We ran Boltzmann equation in r²SCAN on stannite Cu2CdSiTe4 in I-42m and found that its share of the lattice thermal conductivity that is tunnelling between modes at 300 K by the Boltzmann equation in r2SCAN is 1.96 %, its ratio of the best direction's lattice thermal conductivity to the worst's at 300 K by the Boltzmann equation in r2SCAN is 1.28, its lattice thermal conductivity in r2SCAN at 300 K in the worst direction is 4.12 W/(m K), its mean width of the phonons, as a share of their frequency, at 300 K by the Boltzmann equation in r2SCAN is 1.50 % and its mean lattice thermal conductivity at 300 K by the Boltzmann equation in r2SCAN is 4.89 W/(m K).
When AgZnGaTe3 in Cm is calculated with Boltzmann equation in r²SCAN+rVV10, the share of the lattice thermal conductivity that is tunnelling between modes at 300 K by the Boltzmann equation in r2SCAN is 2.16 %, the ratio of the best direction's lattice thermal conductivity to the worst's at 300 K by the Boltzmann equation in r2SCAN is 1.38, the lattice thermal conductivity in its worst direction at 300 K by the Boltzmann equation in r2SCAN is 2.51 W/(m K), the mean width of the phonons, as a share of their frequency, at 300 K by the Boltzmann equation in r2SCAN is 2.18 %, the mean lattice thermal conductivity at 300 K by the Boltzmann equation in r2SCAN is 2.91 W/(m K) and the mean lattice thermal conductivity in r2SCAN with dispersion forces at 300 K in grains of 20 nm is 1.044 W/(m K).
When cadmium metagermanate ilmenite is calculated with Boltzmann equation in r²SCAN, the share of the lattice thermal conductivity that is tunnelling between modes at 300 K by the Boltzmann equation in r2SCAN is 3.00 %, the ratio of the best direction's lattice thermal conductivity to the worst's at 300 K by the Boltzmann equation in r2SCAN is 1.31, the lattice thermal conductivity in its worst direction at 300 K by the Boltzmann equation in r2SCAN is 7.35 W/(m K), the mean width of the phonons, as a share of their frequency, at 300 K by the Boltzmann equation in r2SCAN is 1.80 % and the mean lattice thermal conductivity in r2SCAN at 300 K is 8.9 W/(m K).
When monoclinic Ga3 N4 Y1 in Cm, monoclinic is calculated with Boltzmann equation in r²SCAN, the share of the lattice thermal conductivity that is tunnelling between modes at 300 K by the Boltzmann equation in r2SCAN is 1.00 %, the ratio of the best direction's lattice thermal conductivity to the worst's at 300 K by the Boltzmann equation in r2SCAN is 2.17, the lattice thermal conductivity in r2SCAN at 300 K in the worst direction is 16.3 W/(m K), the mean width of the phonons, as a share of their frequency, at 300 K by the Boltzmann equation in r2SCAN is 0.70 % and the mean lattice thermal conductivity at 300 K by the Boltzmann equation in r2SCAN is 24.15 W/(m K).
When cubic ordered Ge0.125Si0.875 in P-43m, cubic is calculated with Boltzmann equation in r²SCAN+rVV10, the share of the lattice thermal conductivity that is tunnelling between modes at 300 K by the Boltzmann equation in r2SCAN is 0.37 %, the ratio of the best direction's lattice thermal conductivity to the worst's at 300 K by the Boltzmann equation in r2SCAN is 1.00, the lattice thermal conductivity in its worst direction at 300 K by the Boltzmann equation in r2SCAN is 67.48 W/(m K), the mean width of the phonons, as a share of their frequency, at 300 K by the Boltzmann equation in r2SCAN is 0.31 % and the mean lattice thermal conductivity at 300 K by the Boltzmann equation in r2SCAN is 67.48 W/(m K).
We ran Boltzmann equation in r²SCAN on rhombohedral Ba3 Cr2 Se6 in R-3c, rhombohedral and found that its share of the lattice thermal conductivity that is tunnelling between modes at 300 K by the Boltzmann equation in r2SCAN is 13.75 % and its mean width of the phonons, as a share of their frequency, in r2SCAN at 300 K is 2.1 %.
When trigonal Ir2 O6 Y1 in P-31m, trigonal is calculated with Boltzmann equation in r²SCAN, the share of the lattice thermal conductivity that is tunnelling between modes at 300 K by the Boltzmann equation in r2SCAN is 2.18 % and the mean width of the phonons, as a share of their frequency, at 300 K by the Boltzmann equation in r2SCAN is 1.04 %.
When MgGeAs2 in I-42d is calculated with Boltzmann equation in r²SCAN, the share of the lattice thermal conductivity that is tunnelling between modes at 300 K by the Boltzmann equation in r2SCAN is 0.96 %, the ratio of the best direction's lattice thermal conductivity to the worst's at 300 K by the Boltzmann equation in r2SCAN is 1.12, the lattice thermal conductivity in its worst direction at 300 K by the Boltzmann equation in r2SCAN is 15.27 W/(m K), the mean width of the phonons, as a share of their frequency, at 300 K by the Boltzmann equation in r2SCAN is 0.60 % and the mean lattice thermal conductivity in r2SCAN at 300 K is 15.9 W/(m K).
When trigonal Ba1 Ca2 Mg1 O8 Si2 in P-3, trigonal is calculated with Boltzmann equation in r²SCAN, the share of the lattice thermal conductivity that is tunnelling between modes at 300 K by the Boltzmann equation in r2SCAN is 12.57 %, the ratio of the best direction's lattice thermal conductivity to the worst's at 300 K by the Boltzmann equation in r2SCAN is 1.19, the lattice thermal conductivity in its worst direction at 300 K by the Boltzmann equation in r2SCAN is 3.20 W/(m K), the mean width of the phonons, as a share of their frequency, at 300 K by the Boltzmann equation in r2SCAN is 2.16 %, the mean lattice thermal conductivity at 300 K by the Boltzmann equation in r2SCAN is 3.40 W/(m K) and the mean lattice thermal conductivity in r2SCAN at 300 K in grains of 20 nm is 2.06 W/(m K).
When rhombohedral Bi1 Se3 Y1 in R3m, rhombohedral is calculated with Boltzmann equation in r²SCAN+rVV10, the share of the lattice thermal conductivity that is tunnelling between modes at 300 K by the Boltzmann equation in r2SCAN is 2.30 %, the lattice thermal conductivity in its worst direction at 300 K by the Boltzmann equation in r2SCAN is 1.25 W/(m K) and the mean width of the phonons, as a share of their frequency, at 300 K by the Boltzmann equation in r2SCAN is 1.75 %.
We ran Boltzmann equation in r²SCAN on zincblende magnesium telluride and found that its share of the lattice thermal conductivity that is tunnelling between modes at 300 K by the Boltzmann equation in r2SCAN is 1.00 %, its ratio of the best direction's lattice thermal conductivity to the worst's at 300 K by the Boltzmann equation in r2SCAN is 1.00, its lattice thermal conductivity in its worst direction at 300 K by the Boltzmann equation in r2SCAN is 18.13 W/(m K), its mean width of the phonons, as a share of their frequency, at 300 K by the Boltzmann equation in r2SCAN is 0.80 % and its mean lattice thermal conductivity in r2SCAN at 300 K is 18.1 W/(m K).
We ran Boltzmann equation in r²SCAN on orthorhombic Al1 Gd3 O6 in Cmc2_1, orthorhombic and found that its share of the lattice thermal conductivity that is tunnelling between modes at 300 K by the Boltzmann equation in r2SCAN is 7.61 % and its mean width of the phonons, as a share of their frequency, at 300 K by the Boltzmann equation in r2SCAN is 1.98 %.
When monazite lanthanum phosphate is calculated with Boltzmann equation in r²SCAN, the share of the lattice thermal conductivity that is tunnelling between modes at 300 K by the Boltzmann equation in r2SCAN is 9.15 %, the ratio of the best direction's lattice thermal conductivity to the worst's at 300 K by the Boltzmann equation in r2SCAN is 1.53, the lattice thermal conductivity in its worst direction at 300 K by the Boltzmann equation in r2SCAN is 2.84 W/(m K), the mean width of the phonons, as a share of their frequency, in r2SCAN at 300 K is 1.7 % and the mean lattice thermal conductivity in r2SCAN at 300 K is 3.45 W/(m K). Experiment gives it a thermal conductivity of 3.61 W/(m K) (polycrystal, 298 K, from thermal diffusivity).
We ran Boltzmann equation in r²SCAN on rhombohedral ordered ZnTe0.8S0.2 in R3m, rhombohedral and found that its share of the lattice thermal conductivity that is tunnelling between modes at 300 K by the Boltzmann equation in r2SCAN is 2.00 %, its ratio of the best direction's lattice thermal conductivity to the worst's at 300 K by the Boltzmann equation in r2SCAN is 1.03, its lattice thermal conductivity in its worst direction at 300 K by the Boltzmann equation in r2SCAN is 5.94 W/(m K), its mean width of the phonons, as a share of their frequency, at 300 K by the Boltzmann equation in r2SCAN is 3.40 % and its mean lattice thermal conductivity in r2SCAN at 300 K is 6.1 W/(m K).
When tetragonal Al1 Cu2 Ga1 S4 in I-4, tetragonal is calculated with Boltzmann equation in r²SCAN, the share of the lattice thermal conductivity that is tunnelling between modes at 300 K by the Boltzmann equation in r2SCAN is 1.43 %, the ratio of the lattice thermal conductivity in r2SCAN at 300 K in the best direction to that in the worst is 1.05, the lattice thermal conductivity in r2SCAN at 300 K in the worst direction is 7.97 W/(m K), the mean width of the phonons, as a share of their frequency, in r2SCAN at 300 K is 2.7 % and the mean lattice thermal conductivity at 300 K by the Boltzmann equation in r2SCAN is 8.22 W/(m K).
When orthorhombic Be1 O4 Rh2 in Pnma, orthorhombic is calculated with Boltzmann equation in r²SCAN, the share of the lattice thermal conductivity that is tunnelling between modes at 300 K by the Boltzmann equation in r2SCAN is 0.00 %, the ratio of the best direction's lattice thermal conductivity to the worst's at 300 K by the Boltzmann equation in r2SCAN is 1.19, the lattice thermal conductivity in its worst direction at 300 K by the Boltzmann equation in r2SCAN is 62.84 W/(m K), the mean width of the phonons, as a share of their frequency, at 300 K by the Boltzmann equation in r2SCAN is 0.30 % and the mean lattice thermal conductivity in r2SCAN at 300 K is 67.7 W/(m K).
When rhombohedral Hg1 S1 Se1 Zn1 in R3m, rhombohedral is calculated with Boltzmann equation in r²SCAN+rVV10, the share of the lattice thermal conductivity that is tunnelling between modes at 300 K by the Boltzmann equation in r2SCAN is 5.10 %, the ratio of the best direction's lattice thermal conductivity to the worst's at 300 K by the Boltzmann equation in r2SCAN is 2.33, the lattice thermal conductivity in its worst direction at 300 K by the Boltzmann equation in r2SCAN is 0.87 W/(m K), the mean width of the phonons, as a share of their frequency, at 300 K by the Boltzmann equation in r2SCAN is 5.34 % and the mean lattice thermal conductivity at 300 K by the Boltzmann equation in r2SCAN is 1.63 W/(m K).
We ran Boltzmann equation in r²SCAN on monoclinic B2 S6 Sr3 in C2/c, monoclinic and found that its share of the lattice thermal conductivity that is tunnelling between modes at 300 K by the Boltzmann equation in r2SCAN is 14.81 %, its ratio of the best direction's lattice thermal conductivity to the worst's at 300 K by the Boltzmann equation in r2SCAN is 1.47, its lattice thermal conductivity in its worst direction at 300 K by the Boltzmann equation in r2SCAN is 1.35 W/(m K), its mean width of the phonons, as a share of their frequency, at 300 K by the Boltzmann equation in r2SCAN is 2.40 % and its mean lattice thermal conductivity in r2SCAN at 300 K is 1.63 W/(m K).
When tetragonal Al2 Mg1 N4 Si1 in I-42m, tetragonal is calculated with Boltzmann equation in r²SCAN, the share of the lattice thermal conductivity that is tunnelling between modes at 300 K by the Boltzmann equation in r2SCAN is 0.15 %, the ratio of the best direction's lattice thermal conductivity to the worst's at 300 K by the Boltzmann equation in r2SCAN is 1.06, the lattice thermal conductivity in its worst direction at 300 K by the Boltzmann equation in r2SCAN is 119.09 W/(m K), the mean width of the phonons, as a share of their frequency, at 300 K by the Boltzmann equation in r2SCAN is 0.23 % and the mean lattice thermal conductivity in r2SCAN at 300 K is 123.64 W/(m K).
When monoclinic NaV3O8 (sodium trivanadate) in P2_1/m, monoclinic is calculated with Boltzmann equation in r²SCAN+rVV10, the share of the lattice thermal conductivity that is tunnelling between modes at 300 K by the Boltzmann equation in r2SCAN is 18.72 %, the ratio of the best direction's lattice thermal conductivity to the worst's at 300 K by the Boltzmann equation in r2SCAN is 4.36, the lattice thermal conductivity in its worst direction at 300 K by the Boltzmann equation in r2SCAN is 1.43 W/(m K), the mean width of the phonons, as a share of their frequency, at 300 K by the Boltzmann equation in r2SCAN is 3.33 % and the mean lattice thermal conductivity in r2SCAN with dispersion forces at 300 K is 3.22 W/(m K).
When orthorhombic As1 Ge1 P1 Zn1 in I2_12_12_1, orthorhombic is calculated with Boltzmann equation in r²SCAN, the share of the lattice thermal conductivity that is tunnelling between modes at 300 K by the Boltzmann equation in r2SCAN is 0.00 %, the ratio of the best direction's lattice thermal conductivity to the worst's at 300 K by the Boltzmann equation in r2SCAN is 1.05, the lattice thermal conductivity in its worst direction at 300 K by the Boltzmann equation in r2SCAN is 22.04 W/(m K), the mean width of the phonons, as a share of their frequency, at 300 K by the Boltzmann equation in r2SCAN is 0.70 % and the mean lattice thermal conductivity in r2SCAN at 300 K is 22.5 W/(m K).
We ran Boltzmann equation in r²SCAN+rVV10 on monoclinic P2 Te3 in P2_1/c, monoclinic (remark: relaxed again to an a axis 6% longer than its try's) and found that its share of the lattice thermal conductivity that is tunnelling between modes at 300 K by the Boltzmann equation in r2SCAN is 5.09 %, its ratio of the best direction's lattice thermal conductivity to the worst's at 300 K by the Boltzmann equation in r2SCAN is 4.25, its lattice thermal conductivity in r2SCAN with dispersion forces at 300 K in the worst direction is 0.64 W/(m K), its mean width of the phonons, as a share of their frequency, in r2SCAN with dispersion forces at 300 K is 1.2 % and its mean lattice thermal conductivity at 300 K by the Boltzmann equation in r2SCAN is 1.57 W/(m K).
We ran Boltzmann equation in r²SCAN+rVV10 on tetragonal Ga2 Se1 Si1 in I-42d, tetragonal and found that its share of the lattice thermal conductivity that is tunnelling between modes at 300 K by the Boltzmann equation in r2SCAN is 1.06 %, its ratio of the best direction's lattice thermal conductivity to the worst's at 300 K by the Boltzmann equation in r2SCAN is 1.13, its lattice thermal conductivity in r2SCAN with dispersion forces at 300 K in the worst direction is 11.51 W/(m K), its mean width of the phonons, as a share of their frequency, at 300 K by the Boltzmann equation in r2SCAN is 0.78 % and its mean lattice thermal conductivity at 300 K by the Boltzmann equation in r2SCAN is 12.50 W/(m K).
When Ce2ThO6 in Immm is calculated with Boltzmann equation in r²SCAN, the share of the lattice thermal conductivity that is tunnelling between modes at 300 K by the Boltzmann equation in r2SCAN is 7.44 %, the ratio of the best direction's lattice thermal conductivity to the worst's at 300 K by the Boltzmann equation in r2SCAN is 1.14, the lattice thermal conductivity in its worst direction at 300 K by the Boltzmann equation in r2SCAN is 8.53 W/(m K), the mean width of the phonons, as a share of their frequency, at 300 K by the Boltzmann equation in r2SCAN is 2.35 % and the mean lattice thermal conductivity in r2SCAN at 300 K is 9.23 W/(m K).
When Mg2SnGeP4 in I-4 is calculated with Boltzmann equation in r²SCAN, the share of the lattice thermal conductivity that is tunnelling between modes at 300 K by the Boltzmann equation in r2SCAN is 0.57 %, the ratio of the best direction's lattice thermal conductivity to the worst's at 300 K by the Boltzmann equation in r2SCAN is 1.09, the lattice thermal conductivity in its worst direction at 300 K by the Boltzmann equation in r2SCAN is 17.74 W/(m K), the mean width of the phonons, as a share of their frequency, at 300 K by the Boltzmann equation in r2SCAN is 0.72 % and the mean lattice thermal conductivity in r2SCAN at 300 K is 18.3 W/(m K).
When tetragonal In1 K1 Te2 in I4/mcm, tetragonal is calculated with Boltzmann equation in r²SCAN, the share of the lattice thermal conductivity that is tunnelling between modes at 300 K by the Boltzmann equation in r2SCAN is 4.76 %, the ratio of the best direction's lattice thermal conductivity to the worst's at 300 K by the Boltzmann equation in r2SCAN is 3.48, the lattice thermal conductivity in its worst direction at 300 K by the Boltzmann equation in r2SCAN is 0.75 W/(m K), the mean width of the phonons, as a share of their frequency, at 300 K by the Boltzmann equation in r2SCAN is 2.88 % and the mean lattice thermal conductivity in r2SCAN at 300 K is 1.36 W/(m K).
When ZnAlAsSe in R3m is calculated with Boltzmann equation in r²SCAN, the share of the lattice thermal conductivity that is tunnelling between modes at 300 K by the Boltzmann equation in r2SCAN is 0.30 %, the ratio of the best direction's lattice thermal conductivity to the worst's at 300 K by the Boltzmann equation in r2SCAN is 1.18, the lattice thermal conductivity in its worst direction at 300 K by the Boltzmann equation in r2SCAN is 16.26 W/(m K), the mean width of the phonons, as a share of their frequency, at 300 K by the Boltzmann equation in r2SCAN is 0.68 % and the mean lattice thermal conductivity at 300 K by the Boltzmann equation in r2SCAN is 18.25 W/(m K).
We ran Boltzmann equation in r²SCAN on chalcopyrite BeGeP2 and found that its share of the lattice thermal conductivity that is tunnelling between modes at 300 K by the Boltzmann equation in r2SCAN is 0.00 %, its ratio of the best direction's lattice thermal conductivity to the worst's at 300 K by the Boltzmann equation in r2SCAN is 1.05, its lattice thermal conductivity in its worst direction at 300 K by the Boltzmann equation in r2SCAN is 66.38 W/(m K), its mean width of the phonons, as a share of their frequency, at 300 K by the Boltzmann equation in r2SCAN is 0.20 % and its mean lattice thermal conductivity in r2SCAN at 300 K is 67.59 W/(m K).
When triclinic Al2 O5 Sn1 in P-1, triclinic is calculated with Boltzmann equation in r²SCAN, the share of the lattice thermal conductivity that is tunnelling between modes at 300 K by the Boltzmann equation in r2SCAN is 5.32 %, the mean width of the phonons, as a share of their frequency, at 300 K by the Boltzmann equation in r2SCAN is 1.20 %, the mean lattice thermal conductivity at 300 K by the Boltzmann equation in r2SCAN is 10.14 W/(m K) and the mean lattice thermal conductivity in r2SCAN at 300 K in grains of 20 nm is 3.17 W/(m K).
We ran Boltzmann equation in r²SCAN+rVV10 on MgGeP2 in I-42d and found that its share of the lattice thermal conductivity that is tunnelling between modes at 300 K by the Boltzmann equation in r2SCAN is 0.95 %, its ratio of the best direction's lattice thermal conductivity to the worst's at 300 K by the Boltzmann equation in r2SCAN is 1.15, its lattice thermal conductivity in its worst direction at 300 K by the Boltzmann equation in r2SCAN is 21.69 W/(m K), its mean width of the phonons, as a share of their frequency, at 300 K by the Boltzmann equation in r2SCAN is 0.70 % and its mean lattice thermal conductivity at 300 K by the Boltzmann equation in r2SCAN is 22.74 W/(m K).
We ran Boltzmann equation in r²SCAN on hexagonal Al1 In1 O3 in P6_3/mmc, hexagonal and found that its share of the lattice thermal conductivity that is tunnelling between modes at 300 K by the Boltzmann equation in r2SCAN is 0.96 %, its ratio of the best direction's lattice thermal conductivity to the worst's at 300 K by the Boltzmann equation in r2SCAN is 1.14, its lattice thermal conductivity in its worst direction at 300 K by the Boltzmann equation in r2SCAN is 26.31 W/(m K), its mean width of the phonons, as a share of their frequency, at 300 K by the Boltzmann equation in r2SCAN is 1.04 %, its mean lattice thermal conductivity at 300 K by the Boltzmann equation in r2SCAN is 28.79 W/(m K) and its mean lattice thermal conductivity in r2SCAN at 300 K in grains of 20 nm is 8.76 W/(m K).
We ran Boltzmann equation in r²SCAN on rhombohedral B6 O18 Sc1 Sr6 Y1 in R-3, rhombohedral and found that its share of the lattice thermal conductivity that is tunnelling between modes at 300 K by the Boltzmann equation in r2SCAN is 26.19 %, its ratio of the best direction's lattice thermal conductivity to the worst's at 300 K by the Boltzmann equation in r2SCAN is 1.19, its lattice thermal conductivity in its worst direction at 300 K by the Boltzmann equation in r2SCAN is 1.54 W/(m K), its mean width of the phonons, as a share of their frequency, at 300 K by the Boltzmann equation in r2SCAN is 3.17 % and its mean lattice thermal conductivity in r2SCAN at 300 K is 1.64 W/(m K).